Within HISS, cubic trimanganese silicide (Pm3̄m) (same cell size and shape as Mn₃Ge) is found to have a net moment of 3.38 μB per atom.

trigonal Lu₃Ag₂Al (P3̄m1) was studied in GGA-PBEsol, where its resistivity at 300 K equals 42.7 μΩ cm.

trigonal dicesium hexachloroplutonate (P3̄m1) (+2.4% (112̄0) biaxial strain, out-of-plane dimension fixed) was studied in LDA+U, where its largest spin moment on one atom equals 4.006 μB.

trigonal Al₂B₂P₃As (P3m1) (shear strain of +4.5% between the [0001] and [112̄0] directions) was studied in PET-OMat-S (machine-learned potential) (remark: without LO-TO splitting), where its top optical phonon equals 711 cm⁻¹.

CsKTe (F-43m) was studied in vdW-DF2, where its calculated band gap equals 1.52 eV.

trigonal Co₄S₃OCl₄ (P3m1) was studied in rVV10, where its density equals 4.018 g/cm³, its mean distance to the nearest neighbour equals 2.168 Å, its lattice constant a equals 6.437 Å, its lattice constant c equals 5.641 Å and its mean distance from the Co site to its first shell of neighbours equals 2.245 Å.

monoclinic ordered Ta₀.₅Nb₀.₅W (Pm) was studied in r2SCAN+SOC, where its energy of formation equals -0.04 eV per atom.

rhombohedral Y₂Sc₃In₂N₇ (R3m) was studied in optB86b-vdW, where its calculated band gap equals 0.68 eV.

tetragonal LaMnGa (P4/nmm) was studied in SevenNet-0 (machine-learned potential) (remark: not the ground state), where its volume equals 22.6 Å³ per atom.

Within GGA-PBEsol, hexagonal CaIrP (P6̄m2) is found to have a volume of 19.3 Å³ per atom.

PtPbBiO6 (P312) (-1.2% biaxial strain in the (0001) plane) was studied in SevenNet-0 (machine-learned potential), where its volume equals 15.1 Å³ per atom.

tetragonal Al₃BN₂P₂ (P4̄m2) was studied in AM05 (remark: doubtful: the gap is so narrow that the bands may be inverted), where its hole mass (harmonic mean over directions) equals 0.421 m_e.

Within HSEsol, hexagonal tantalum diphosphide (P6/mmm) is found to have a density of states within about 0.2 eV of the Fermi level of 0.483 states/eV per atom and a mean Fermi velocity of 7.963 10⁵ m/s.

trigonal Cu₂ZrBi₂ (P3̄m1) was studied in HSE, where its volume equals 24.0 Å³ per atom.

Experiment gives unstrained AgCNS (C2/c) a highest zone-centre phonon of 2150 cm⁻¹ (powder, Raman). AgCNS (R3m) (+1.5% uniaxial strain along [1-100]) was studied in GGA-PBEsol (remark: without LO-TO splitting), where its top optical phonon equals 2164 cm⁻¹.

Within HLE16, cubic LiBa₄B₃N₆ (Im3̄m) is found to have a mean electronic relative permittivity of 3.685, a long-wavelength refractive index (mean over directions) of 1.920 and a birefringence (extraordinary less ordinary index) of 0.000.